DFT results

B1WC predicts that KBiO₂ (C2/c) (+2% equibiaxial strain in (010)) has a calculated band gap Eg of 2.76 eV.
DFT-LDA predicts that ScAl₂N₃ (Immm) (remark: doubtful: it includes the strain energy of another functional's geometry) has a formation energy of -1.72 eV atom⁻¹.
MACE-MPA-0 (machine-learned potential) gives MoPAs (Cmc2₁) (-1.5% equibiaxial strain in (001)) a V/N of 15.3 Å^3/atom.
TM gives MgYZn2 (Fm-3m) a N(E) within ~0.2 eV of EF of 0.340 states/eV per atom and a mean carrier speed at the Fermi energy of 7.821 10⁵ m/s.
r²SCAN predicts that Co₂Fe₃ (C2/m) has a compression modulus of 196 GPa.
HLE16 gives CsLiZnO₂ (I4̄m2) an electron band mass of 0.46 m0.
r²SCAN+rVV10 gives W₂SeS₂Te (Cm) (under uniaxial strain of -0.5% in the [001] direction) a longest W–neighbour distance in the first coordination sphere of 2.713 Å and an average transverse strain of 0.071 %.
DFT-LDA predicts that fcc Pt has a N(E) within ~0.2 eV of EF of 1.757 states/eV per atom and a mean carrier speed at the Fermi energy of 4.428 10⁵ m/s.
TASK gives LiGaSTe (Cc) (remark: doubtful) an electron band mass of 0.72 m0.
GGA-PBEsol gives Zr₄AlGa (I422) (remark: without LO-TO splitting) a highest-frequency Γ mode without LO–TO splitting of 322 cm-1.
QSGW gives Sr₂CaO₃ (P3̄m1) (-1% equibiaxial strain in (0001)) a calculated band gap Eg of 6.67 eV.
vdW-DF-C09 gives CdGe2I6 (C2/m) an electron band mass of 0.34 m0.
GGA-PBEsol gives Au₃TaSe₂Te₂ (Cmm2) (remark: doubtful) a static dielectric constant of 10.4.
r²SCAN predicts that InAl₃Ga₂N₆ (Cm) (+1.5% equibiaxial strain in (001)) has an E(ε) − E(0) of 6.680 meV atom⁻¹ and an average in-plane stress (tensile positive) of 6.075 GPa.
MACE-MPA-0 (machine-learned potential) predicts that MgHgO₂ (R3̄m) has a formation energy of -1.64 eV atom⁻¹.
r²SCAN predicts that TlGaS2 (I4/mcm) has a N(E) within ~0.2 eV of EF of 0.101 states/eV per atom.
GGA-PBEsol gives Rb₄IrO₄ (C2/m) (remark: doubtful: the gap is so narrow that the bands may be inverted) a harmonic mean of the directional hole effective masses of 7.099 m0.
optB86b-vdW gives MoSi2-type Ti₂Pd (remark: without LO-TO splitting) a highest-frequency Γ mode without LO–TO splitting of 312 cm-1.
r²SCAN predicts that Be₂SiCN₄ (I2₁2₁2₁) has a static dielectric constant of 8.2.
GGA-PBEsol predicts that MgHgS₂ (Cm) has a static dielectric constant of 17.7.
PET-MAD-S 1.6+D3(BJ) (machine-learned potential) gives zinc-blende HgTe a V/N of 34.9 Å^3/atom. Experiment gives it a volume of 34.01 Å³/atom (diffraction).
HSE predicts that Hf₅Co (P4/mmm) has a lowest zone-centre optic mode frequency (negative when imaginary) of 52.72 cm-1.
GGA-PBEsol predicts that Fr₄BiAsP₄ (Fmm2) has a V/N of 39.6 Å^3/atom.
r²SCAN+D3(BJ) gives LuNbO₄ (F4̄3m) an electron band mass of 0.98 m0.